{"compound": "matlockite-type BiOCl", "method": "r2SCAN+D3", "magnetic moment [μB per atom]": 0.00}
{"compound": "Ag2CuPSe4", "space_group": "Pmn21", "method": "r²SCAN", "density [g/cm³]": 5.68, "energy above competing phases [meV/atom]": 20, "cohesive energy [eV/atom]": 3.05}
{"compound": "orthorhombic LuIr2BeB", "space_group": "Cmcm, No. 63", "method": "r²SCAN", "volume [Å³ per atom]": 13.8}
{"compound": "SrGeF", "space_group": "R-3m", "method": "r²SCAN", "density [g/cm³]": 4.63, "energy above competing phases [meV/atom]": 41, "cohesive energy [eV/atom]": 4.54}
{"compound": "tetragonal CaMnPtGe2", "space_group": "P4/nmm, No. 129", "method": "r²SCAN", "spin polarisation of the current, negative for the minority spin [%]": 0.0, "lowest plasma frequency of any direction [eV]": 1.48, "highest plasma frequency of any direction [eV]": 4.47, "resistivity times mean free path [10⁻¹⁶ Ω m²]": 20.3, "resistivity times mean free path, along the best axis [10⁻¹⁶ Ω m²]": 14.6, "resistivity times mean free path, along the worst axis [10⁻¹⁶ Ω m²]": 93.1}
{"compound": "rock-salt ScS", "method": "r²SCAN", "phonon-limited resistivity at 300 K [μΩ cm]": 33.1, "experimental value": "resistivity 20 μΩ cm (300 K)"}
{"compound": "Rb2KLuF6", "space_group": "P21/c", "method": "HSE06", "computed band gap [eV]": 8.47}
{"compound": "trigonal CaBe2P2", "space_group": "P-3m1, No. 164", "method": "r²SCAN", "density [g/cm³]": 2.49, "energy above competing phases [meV/atom]": -120, "cohesive energy [eV/atom]": 4.15}